Computed values

Formula, Space group, Functional, Remark, ΔEf [eV atom⁻¹], measured
Ge6SSe4Te, "Cm, No. 8", vdW-DF-cx, doubtful: it includes the strain energy of another functional's geometry, -0.26, -
Pt2Ni3CuAl6, "Amm2, No. 38", r2SCAN, -, -0.72, -
VNb2WSe8, "Pmm2, No. 25", OFR2, doubtful: it includes the strain energy of another functional's geometry, -0.82, -
Sc3InGa2Al4N10, C2, PBEsol, -, -1.19, -
Ca2Pt2Al, "Immm, No. 71", r2SCAN+rVV10, doubtful: it includes the strain energy of another functional's geometry, -1.04, -
Ca3FeN3, "Cmcm, No. 63", SCAN+rVV10, doubtful: it includes the strain energy of another functional's geometry, -1.00, -
SnVPt2Se8, "P2/m, No. 10", SevenNet-l3i5 (machine-learned potential), doubtful: it includes the strain energy of another functional's geometry, -0.39, -
LiVPtZn, "F-43m, No. 216", LDA, -, -0.39, -
VPt3, "Pmmn, No. 59", RPA@PBEsol, doubtful: it includes the strain energy of another functional's geometry, -0.51, VPt3 (I4/mmm): formation enthalpy -110 kJ/mol (direct synthesis calorimetry at 1473 K)
BaZn2Bi2, "I4/mmm, No. 139", r2SCAN, -, -0.45, -
RbKZnTe, "F-43m, No. 216", SevenNet-0 (machine-learned potential), -, -0.53, -
LaCdGa, "P63/mmc, No. 194", PBEsol, -, -0.50, -
MnFe5Pt6, "Cmmm, No. 65", r2SCAN, not the ground state, -0.38, -
ordered In0.6Ga0.4As0.6Sb0.4, "Imm2, No. 44", SevenNet-0 (machine-learned potential), -, -0.19, -
NbRe2S2Se4, "P3m1, No. 156", LDA, doubtful: it includes the strain energy of another functional's geometry, -0.49, -
SnPb2STe2, "C2/m, No. 12", MACE-MPA-0 (machine-learned potential), -, -0.40, -